[PBE0@PBE] GeSnSTe (R3m, no. 160): theoretical min. direct gap = 1.103 eV
[PBEsol] HfZr₂TiSi₄ (Pmm2, no. 25), under 3 GPa: density of states within about 0.2 eV of the Fermi energy = 0.413 states/eV per atom
[SevenNet-l3i5 (machine-learned potential)] rock-salt TiN, uniaxial [001] strain of +2%, laterally clamped: lowest zone-centre optic mode frequency (negative when imaginary) = 427.9 cm⁻¹
[PBE] ZrO2 (P42/nmc), -3.6% biaxial strain in the (001) plane: theoretical min. direct gap = 4.419 eV; vs experimental value: ZrO2 (tetragonal, P42/nmc): smallest direct gap = 5.87 eV (film, nanostructure, 5 nm layers in Al2O3 nanolaminate, Al2O3 absorption subtracted, optical transmission and reflection)
[PBE] TaSe2, sheet: WF = 4.63 eV
[PBE] 2H-AgInO₂, biaxially strained by -2% in the (0001) plane: unit-cell parameter a = 3.273 Å, c lattice constant = 12.86 Å, mass density = 7.090 g/cm³, ⟨dNN⟩ = 2.124 Å, distance from oxygen to the closest atom in its first coordination shell = 2.100 Å, longest O bond length in the first coordination shell = 2.194 Å
[MACE-MPA-0 (machine-learned potential)] zinc-blende InAs (F-43m), -4.5% biaxial strain in the (001) plane: V/N = 28.7 Å^3/atom; vs experimental value: unstrained InAs (F-43m): volume = 27.79 Å³/atom (diffraction)
[CHGNet 0.3.0 (machine-learned potential)] Pt₃Pd (Cmmm, no. 65), uniaxial [100] strain of +1%, laterally clamped: ΔE vs. the undeformed cell = 1.333 meV atom⁻¹, uniaxial stress (+ tensile, − compressive) = 2.576 GPa